| Crystal | Symmetry | Functional | Result | measured |
|---|---|---|---|---|
| K3CdB5O10 | P21/c | r2SCAN+D3 | lattice parameter along the a axis 7.506 Å; b-axis lattice constant 18.626 Å; unit cell dimension c 8.341 Å; β 120.82 degrees | - |
| pyrophanite (manganese titanate) | R-3 | PBE | Mn spin moment 3.92 μB | ordered moment = 4.529 μB (for Mn, 5 K, neutron powder diffraction) |
| CdP4 (cadmium tetraphosphide) | P21/c | SCAN | lattice parameter along the a axis 5.281 Å; b-axis lattice constant 5.159 Å; unit cell dimension c 7.640 Å; β 99.58 degrees | a = 5.27, b = 5.19, c = 7.66 Å (X-ray diffraction, on the paper's own axes) |
| zinc silicate-I | - | PET-OMat (a learned potential that was trained on PBE), at its own relaxed structure and not DFT's | formation energy -2.04 eV/atom | formation enthalpy = -1636.7 kJ/mol (298 K) |